We ran r2SCAN on rhombohedral Y2TiAl3 in R-3m and found that its V/N is 21.0 Å³/atom. We ran r2SCAN on orthorhombic GdCrNbN4 in Amm2 and found that its V/N is 11.2 Å³/atom. When B6P in R-3m is calculated with PBE, the V/N is 8.8 Å³/atom. When ReO3-type WO3 is calculated with r2SCAN, the V/N is 13.7 Å³/atom. In the lab, WO3 (P21/c) shows a volume of 13.22 Å³/atom (diffraction). We ran PBE on ZrCl in R-3m and found that its V/N is 25.7 Å³/atom. In experiments on it, the volume is 22.37 Å³/atom (diffraction). When orthorhombic MnBr2 in Pnnm is calculated with r2SCAN+U+rVV10, the V/N is 26.4 Å³/atom. When cubic DyMg3 in Fm-3m is calculated with PBE, the V/N is 24.5 Å³/atom. In the lab, it shows a volume of 24.27 Å³/atom (diffraction). When KLiPt3 in P-6m2 is calculated with PBE, the V/N is 21.3 Å³/atom.